Computed values

crystal  space group  functional  volume [Å³ per atom]  experiment
FeNiTi2O6  #146  SevenNet-l3i5 (machine-learned potential)  10.6  -
V5Cr4  I4/mmm  MACE-MPA-0 (machine-learned potential)  12.6  -
Ge2Sb2SeTe4  #8  DFT-PBEsol  29.0  -
AuAlS2  #13  PET-OMAD-S (machine-learned potential)  18.4  -
Ti4Fe3RuAl8  #215  DFT-PBEsol  13.5  -
CaZnSn  #216  PET-MAD-S 1.6 (machine-learned potential)  24.6  CaZnSn (P63mc): volume 23.86 Å³/atom (diffraction)
Nb4VRu3  #65  DFT-r2SCAN  15.7  -
La3P2S  #164  MACE-MPA-0 (machine-learned potential)  27.0  -
MgZr2  #12  SevenNet-l3i5 (machine-learned potential)  23.6  -
ordered Sn0.5Si0.5O2  #7  DFT-PBEsol  17.6  -
NiAu3  #123  DFT-r2SCAN  15.7  -
NbCoSi  #189  DFT-r2SCAN  13.2  -
ordered Mo0.5W0.5Ga2SbO8  #71  MACE-MPA-0 (machine-learned potential)  11.2  -
Na2MgCoF6  #146  DFT-HSE06  11.9  -
MoSi2-type Ti2Pd  I4/mmm  DFT-PBEsol  15.5  volume 16.00 Å³/atom (diffraction)
anti-Ruddlesden–Popper Ca4Bi2O  -  SevenNet-l3i5+D3(BJ) (machine-learned potential)  25.8  -
ordered CdS0.8Se0.2  #166  DFT-PBEsol  20.2  -
Nb3Ge2  #127  PET-OMat-S (machine-learned potential)  17.0  -
ordered Mg0.5Zn0.5Hf0.5Zr0.5  #99  DFT-r2SCAN  20.2  -
Cs2PtBi2  #63  PET-OMat-S (machine-learned potential)  43.7  -
LaNbSi3  P63/mmc  DFT-r2SCAN  19.6  -
SrMg2Y  #123  DFT-PBEsol  30.5  -
Y4BSe2S  #65  PET-OMat-S (machine-learned potential)  22.5  -
Sc8As4SbPSe2  #12  PET-MAD-S 1.6 (machine-learned potential)  20.9  -
FeCoNi  #123  MACE-MPA-0 (machine-learned potential)  11.3  -
Ni6SiS2  I4mm  MACE-MPA-0 (machine-learned potential)  12.3  -
HPN2  #19  DFT-PBEsol  9.6  -
Cu2GeTe3  #8  PET-MAD-S 1.6 (machine-learned potential)  26.9  -
Sr6SeTe5  #12  PET-MAD-S 1.6+D3(BJ) (machine-learned potential)  35.6  -
ordered Mg0.2Cd0.6Hg0.2O  #8  optPBE-vdW  13.3  -
CaMg4Au2  #136  DFT-r2SCAN  21.9  -
V5MoMn4  #123  MACE-MPA-0 (machine-learned potential)  12.5  -